Calculated properties

PET-OMAD-S (machine-learned potential) predicts that a (010)-oriented TaNbAsP surface in Cm, #8 (film 8.4 angstroms in thickness) has an E_surf of 2.59 J/m2.

DFT (r2SCAN) gives the (11-20) surface of BaMgPdAl in R3m (6.7 Å film) a mean distance to the closest neighbouring atom of 2.778 angstrom, a film thickness t from the outermost nuclear positions of 5.010 angstrom and a shortest interatomic distance of 2.461 angstrom.

hybrid DFT (HSE06) predicts that a neutral Ti-on-Mo antisite defect in Ti4MoC4N in R-3m, #166 (40 atoms per supercell) has an electronic density of states near the Fermi level (within about 0.4 eV) of 0.242 states/eV per atom.

LAK predicts that a neutral vacant Cu site in TiNi4Cu intermetallic in F-43m, #216 (24 atoms per supercell) has an electronic density of states near the Fermi level (within about 0.4 eV) of 0.732 states/eV per atom.

DFT (PBEsol) gives a Hg-on-Ga substitution (10-fold site) in La3Ga3Al8 intermetallic in Immm, #71 (1 of 9 replaced) an electronic density of states near the Fermi level (within about 0.4 eV) of 0.347 states/eV per atom.

DFT (PBEsol) predicts that Sc5AsTe5 in C2/m, #12 has a bulk modulus K of 60 GPa.

r2SCAN+SOC gives a (110) slab of HfIrSn intermetallic in F-43m, #216 (film 11.1 angstroms in thickness) (remark: doubtful: it includes the strain energy of another functional's geometry) an E_surf of 1.70 J/m2.

WC gives a neutral Ni-on-In antisite defect (next to 6 In, 2 Ni and 6 Rh) in Rh5NiIn6 intermetallic in P2/m, #10 (24-atom cell, μi = μi(pure element)) (remark: doubtful: it includes the strain energy of another functional's geometry) an energy of formation of 1.21 eV.

DFT (r2SCAN) gives BaTiF6 (barium titanium fluoride) in R-3m, #166 an enthalpy of formation of -3.98 eV per atom.

PBEsol+D3(BJ) gives a Te-on-S substitution (site 1 of 4) in 6R-TaS2 (1 of 16 replaced) (remark: doubtful: the cells may differ in a second way, such as a distortion that only some of them made, so their differences needn't come from the stated change) a ΔE_sub of 1.35 eV.

EAM (force field) predicts that MgPd3Au3 in P63/m has a GH of 31.31 GPa, a Young's modulus E in the Hill approximation of 87.96 GPa, a C11 of 197.9 GPa, a C12 of 139.7 GPa, a C13 of 118.0 GPa and a C33 of 237.6 GPa.

r2SCAN+D4 predicts that a (11-20) slab of Ag4CuIn intermetallic in P3m1, #156 (film 8.8 angstroms in thickness) has a vacuum work function of 4.11 eV.

OFR2 predicts that the (10-11) surface of Ag3Te in P63/mmc (10.6 Å film) has an electronic density of states near the Fermi level (within about 0.2 eV) of 0.178 states/eV per atom.

hybrid DFT (HSE06) predicts that the (100) surface of Sc4GeS3 in I4/mmm (7.8 Å film) (remark: doubtful: it includes the strain energy of another functional's geometry) has an E_surf of 0.63 J/m2.

r2SCAN+rVV10 gives a neutral Hf-on-Fe antisite defect (site 2 of 3) in ScHf2Fe9 intermetallic in R-3m, #166 (36 atoms per supercell) an electronic density of states near the Fermi level (within about 0.4 eV) of 0.540 states/eV per atom, a spin polarisation in the vicinity of the Fermi level of -19.55 %, a total magnetization of the cell of 50.02 Bohr magnetons and a largest atomic spin magnetic moment of 2.630 Bohr magnetons.

TM predicts that a (001)-oriented V surface in Fd-3m, #227 (film 8.0 angstroms in thickness) has a vacuum work function of 3.68 eV. Experiment gives V (Im-3m) a work function of 4.3 eV.

SG4 predicts that a thin film exposing the (110) face of Y5PdTe4 (yttrium palladium telluride) (thickness: approx. 13 Å, indexing: ordered cell, substitution: Se for outermost Te) has an electronic density of states near the Fermi level (within about 0.2 eV) of 0.748 states/eV per atom.

r2SCAN+rVV10 gives a neutral Ce-on-Ni antisite defect in CeNi2Si2 (cerium nickel silicide) in I4/mmm, #139 (25-atom cell, μi = μi(pure element)) an energy of formation of 3.21 eV.

r2SCAN+D3(BJ)-ATM gives a (110) slab of KSrRhH6 (potassium strontium rhodium hydride) in F-43m, #216 (film 8.1 angstroms in thickness) an EA of 1.92 eV.

DFT (PBEsol) predicts that Sn substituting for Sb in Sc2SbSe in P-6m2 (1 in 12) has a ΔE_sub of 0.86 eV.

DD-PBE0 gives a neutral vacant O site (next to 3 Mn) in ZnMn3O7 (zinc manganese oxide) in R-3, #148 (44 atoms per supercell) (remark: not the ground state) a calculated HOMO-LUMO energy gap ΔEHL of 1.466 eV, a total magnetization of the cell of 38 Bohr magnetons and a largest atomic spin magnetic moment of 3.255 Bohr magnetons.

DFT (r2SCAN) predicts that a neutral vacant Pd site (site 1 of 2) in Pd2SnTe3Se3 in Cm, #8 (27 atoms per supercell) has an electronic density of states near the Fermi level (within about 0.4 eV) of 0.449 states/eV per atom.

hybrid DFT (HSE06) gives a neutral I-on-Br antisite defect in a sheet of AcFBrI (36-atom cell, μi = μi(pure element)) an energy of formation of 0.58 eV.

HSEsol gives a neutral vacant Se site (site 7 of 10) in Nb3Se5 (niobium selenide) in P1, #1 (48 atoms per supercell) a calculated HOMO-LUMO energy gap ΔEHL of 0.022 eV.